First-principles data

According to PET-OMAD-S (machine-learned potential), SrLi4As2 [R-3m] has a heat of formation of -0.87 eV atom⁻¹.
At the HSE level, Ag2GeS3 [Cc] (+1% biaxial strain in the (010) plane) shows a calculated band gap Eg of 1.53 eV. In experiments on Ag2GeS3 (Cmc21), the optical gap is 2.04 eV (extrapolated as for an indirect gap, at an unstated temperature, by diffuse reflectance, on a polycrystalline sample).
At the GGA-PBEsol level, Zn2TiPbO6 [R3] shows a volume per atom of 11.2 Å3/atom.
At the HSE level, Ge5SnS5Te [P3m1] shows a calculated direct band gap of 1.136 eV.
At the SG4 level, NaCsPH [P3m1] (at 1 GPa) shows a volume per atom of 24.8 Å3/atom.
According to WC, NbW3C4 [P-6m2] has a DOS within ~0.2 eV of EF of 0.317 states/eV per atom.
According to r²SCAN+D3(BJ)-ATM+SOC, RhYC2 [Amm2] (-1% uniaxial strain along [010]) has a DOS within ~0.2 eV of EF of 0.178 states/eV per atom, an energy relative to the unstrained structure of 0.912 meV per atom and a uniaxial stress (+ tensile, − compressive) of -2.211 GPa.
At the r²SCAN level, In5Al3Pd4 [P-43m] shows a DOS within ~0.4 eV of EF of 0.382 states/eV per atom, a highest Γ-point phonon frequency of the simulation cell of 225.1 cm-1 and an energy of mixing ΔE_mix (reference states: PdAl2 and PdIn2, both in space group Fm-3m) of 60.35 meV per atom.
At the r²SCAN level, HfNb5 [C2/m] (on the lattice of Nb5V) shows an average nearest-neighbour interatomic distance of 2.780 angstrom and a mean Hf-site bond distance (CN = 8) of 2.876 angstrom.
According to HSE, Sr2AuAs [Fm-3m] has a volume per atom of 27.8 Å3/atom.
According to HSE, paramontroseite VO2 has a volume per atom of 10.7 Å3/atom. In the lab, it shows a volume of 11.21 Å³/atom (diffraction).
According to HSE, PdRhO2 [R-3m] (remark: without LO-TO splitting) has an ω_max(Γ) of 710 cm-1. In the lab, it shows a highest zone-centre phonon of 664 cm⁻¹ (delafossite, A1g, highest of Raman-active modes only, Raman scattering).
At the r²SCAN+D3(BJ)-ATM level, SrMoSe4 [I41/a] shows a calculated band gap Eg of 0.49 eV.
At the r²SCAN level, CuAu2Pt3 [P-3m1] (remark: without LO-TO splitting) shows an ω_max(Γ) of 240 cm-1.
According to HISS, YTi2N3 [P-3m1] (on the lattice of YHf2N3) has a calculated band gap Eg of 0.00 eV.
According to GGA-PBEsol, ScYSi2O7 [C2] has a volume per atom of 12.1 Å3/atom.